compound	symmetry	case	functional	remark	average volume per atom [Å^3/atom]	measured
BiFeO6SnSr	No. 216	-	GGA-PBEsol	not the ground state	13	-
Hg2S2SeZn	No. 156	uniaxial strain ∥ [1-100]: -2%	PET-OMat-S (machine-learned potential)	-	26	-
BaMnSb2	No. 139	(001) plane strained biaxially by +2%	MACE-MPA-0 (machine-learned potential)	-	31	unstrained BaMnSb2 (I4/mmm): volume 31.22 Å³/atom (diffraction)
KAlTe2	I4/mcm	+2% biaxial strain in the (001) plane	GGA-PBEsol	-	32	-